Computed values

T1-pentamolybdenum trisilicide, under uniaxial strain of -0.75% in the [110] direction by r2SCAN → unit-cell parameter a 9.624 Å, cell length c 4.905 Å, D$_{calc}$ 8.245 g/cc, mean NN distance 2.505 Å, shortest Mo–neighbor distance in the first coordination shell 2.452 Å, d$_{max}$ from Mo to its first coordination shell 3.234 Å [expt.: unstrained Mo5Si3 (W5Si3 type, I4/mcm): a = 9.62, c = 4.9 Å; unstrained Mo5Si3 (tetragonal, I4/mcm): density 8.24 g/cm³]
F (R-3m), at 6 GPa by HSE06+D3 (remark: doubtful: two programs disagree under rVV10) → unit-cell parameter a 2.789 Å, cell length c 10.09 Å, mean NN distance 1.385 Å, shortest F–neighbor distance in the first coordination shell 1.385 Å, d$_{max}$ from F to its first coordination shell 1.385 Å, relative volume change -29.89 %
Ag2 Bi1 Sn1 Te4 (P2/m) by r2SCAN → unit-cell parameter a 7.442 Å, unit-cell parameter b 4.340 Å, cell length c 7.546 Å, D$_{calc}$ 7.628 g/cc, mean NN distance 3.024 Å
Ni1 Si3 Zr1 (Cmmm) by r2SCAN → unit-cell parameter a 3.891 Å, unit-cell parameter b 20.22 Å, cell length c 3.800 Å, D$_{calc}$ 5.203 g/cc, mean NN distance 2.330 Å
NbTiMoS6 (P3m1), +2% biaxial strain in the (0001) plane by r2SCAN+D3(BJ) → unit-cell parameter a 3.342 Å, cell length c 17.94 Å, D$_{calc}$ 4.108 g/cc, mean NN distance 2.451 Å, shortest Ti–neighbor distance in the first coordination shell 2.438 Å, d$_{max}$ from Ti to its first coordination shell 2.438 Å
Mo2 Se4 Ta1 Te2 (P3m1) by r2SCAN+D3(BJ) → unit-cell parameter a 3.386 Å, cell length c 20.89 Å, D$_{calc}$ 7.556 g/cc, mean NN distance 2.622 Å
Mo1 Te8 V1 W2 (P3m1), +1.5% (0001) biaxial strain by r2SCAN+rVV10 → unit-cell parameter a 3.613 Å, cell length c 28.10 Å, D$_{calc}$ 8.024 g/cc, mean NN distance 2.732 Å, shortest Mo–neighbor distance in the first coordination shell 2.737 Å, d$_{max}$ from Mo to its first coordination shell 2.739 Å
layered perovskite distrontium ruthenate (I4/mmm) by r2SCAN → unit-cell parameter a 3.855 Å, cell length c 12.84 Å, D$_{calc}$ 5.926 g/cc, mean NN distance 2.119 Å, shortest O–neighbor distance in the first coordination shell 1.927 Å, d$_{max}$ from O to its first coordination shell 2.082 Å [expt.: a = 3.887, c = 12.747 Å (diffraction), density 5.911 g/cm³ (K2NiF4 type)]
Ba2HfO4 (I4/mmm) by PBEsol → unit-cell parameter a 4.136 Å, cell length c 13.33 Å, D$_{calc}$ 7.532 g/cc, mean NN distance 2.229 Å, shortest O–neighbor distance in the first coordination shell 2.068 Å, d$_{max}$ from O to its first coordination shell 2.092 Å
CsB3S5 (P1), +3% uniaxial strain along [100] by HSE06 → unit-cell parameter a 5.653 Å, unit-cell parameter b 6.079 Å, cell length c 7.040 Å, D$_{calc}$ 2.461 g/cc, mean NN distance 2.014 Å, shortest Cs–neighbor distance in the first coordination shell 3.569 Å
C11b Cr$_2$Al by r2SCAN → unit-cell parameter a 2.929 Å, cell length c 8.636 Å, D$_{calc}$ 5.870 g/cc, mean NN distance 2.443 Å, shortest Cr–neighbor distance in the first coordination shell 2.356 Å, d$_{max}$ from Cr to its first coordination shell 2.356 Å [expt.: a = 3.004, c = 8.637 Å (tetragonal), density 5.633 g/cm³ (X-ray)]
carbon diselenide (P4$_2$/mnm), starting from the P42/mnm structure by r2SCAN+rVV10 → unit-cell parameter a 5.505 Å, cell length c 5.897 Å, D$_{calc}$ 3.159 g/cc, mean NN distance 1.691 Å, shortest C nearest-neighbor distance 1.691 Å
Co3NiAl2 (Cm), +0.8% biaxial strain in the (100) plane by r2SCAN → unit-cell parameter a 10.43 Å, unit-cell parameter b 2.690 Å, cell length c 5.165 Å, D$_{calc}$ 6.796 g/cc, mean NN distance 2.469 Å, shortest Ni–neighbor distance in the first coordination shell 2.458 Å
La2 Ni1 O12 Sr2 W2 (R$\bar{3}$m), under 5 GPa pressure by r2SCAN → unit-cell parameter a 5.512 Å, cell length c 26.39 Å, D$_{calc}$ 7.686 g/cc, mean NN distance 2.056 Å, shortest O–neighbor distance in the first coordination shell 1.844 Å, d$_{max}$ from O to its first coordination shell 1.986 Å
HfV2WO10 (P4), at 7.5 GPa by r2SCAN → unit-cell parameter a 6.494 Å, cell length c 3.928 Å, D$_{calc}$ 6.257 g/cc, mean NN distance 1.741 Å, shortest W–neighbor distance in the first coordination shell 1.754 Å, d$_{max}$ from W to its first coordination shell 1.902 Å
Rb2TiWN4 (I-4), +2% biaxial strain in the (001) plane by HSE06 → unit-cell parameter a 6.042 Å, cell length c 8.358 Å, D$_{calc}$ 4.993 g/cc, mean NN distance 2.199 Å, shortest W–neighbor distance in the first coordination shell 1.854 Å, d$_{max}$ from W to its first coordination shell 1.854 Å
ordered Mg$_{0.6}$Hg$_{0.4}$Se (I$\bar{4}$m2), +1.5% (001) biaxial strain by HSE06 → unit-cell parameter a 4.350 Å, cell length c 29.34 Å, D$_{calc}$ 5.199 g/cc, mean NN distance 2.614 Å, shortest Se–neighbor distance in the first coordination shell 2.584 Å, d$_{max}$ from Se to its first coordination shell 2.677 Å
Mo3 V2 W2 (C2/m), -1.5% (001) biaxial strain by r2SCAN → unit-cell parameter a 9.192 Å, unit-cell parameter b 4.344 Å, cell length c 5.224 Å, D$_{calc}$ 12.12 g/cc, mean NN distance 2.637 Å, shortest W–neighbor distance in the first coordination shell 2.633 Å
Mo1 Ta6 W5 (Immm) by r2SCAN → unit-cell parameter a 4.565 Å, unit-cell parameter b 6.452 Å, cell length c 13.65 Å, D$_{calc}$ 17.35 g/cc, mean NN distance 2.787 Å
MgAgAlSe3 (Cm), -3% uniaxial strain along [010] by HSE06 → unit-cell parameter a 13.83 Å, unit-cell parameter b 3.941 Å, cell length c 6.133 Å, D$_{calc}$ 4.383 g/cc, mean NN distance 2.447 Å, shortest Mg–neighbor distance in the first coordination shell 2.527 Å
Bi2 Fr9 Sb1 (Immm), -1.5% (010) biaxial strain by HSE06 → unit-cell parameter a 6.663 Å, unit-cell parameter b 9.819 Å, cell length c 20.00 Å, D$_{calc}$ 6.464 g/cc, mean NN distance 4.104 Å, shortest Fr–neighbor distance in the first coordination shell 4.075 Å
TaNb3Ni2Si4 (Cm) by r2SCAN → unit-cell parameter a 8.527 Å, unit-cell parameter b 5.032 Å, cell length c 7.250 Å, D$_{calc}$ 8.131 g/cc, mean NN distance 2.412 Å, β (conventional cell) 115.2 °
ordered Sc$_2$Te$_{0.5}$Se$_{2.5}$ (C2), under uniaxial strain of +1.2% in the [100] direction by HSE06 → unit-cell parameter a 12.00 Å, unit-cell parameter b 6.812 Å, cell length c 7.476 Å, D$_{calc}$ 4.599 g/cc, mean NN distance 2.694 Å, shortest Te–neighbor distance in the first coordination shell 2.852 Å
Ag1 In4 Ta5 (P4/mmm) by r2SCAN → unit-cell parameter a 2.919 Å, cell length c 22.24 Å, D$_{calc}$ 12.89 g/cc, mean NN distance 2.919 Å, shortest Ag–neighbor distance in the first coordination shell 2.919 Å, d$_{max}$ from Ag to its first coordination shell 2.931 Å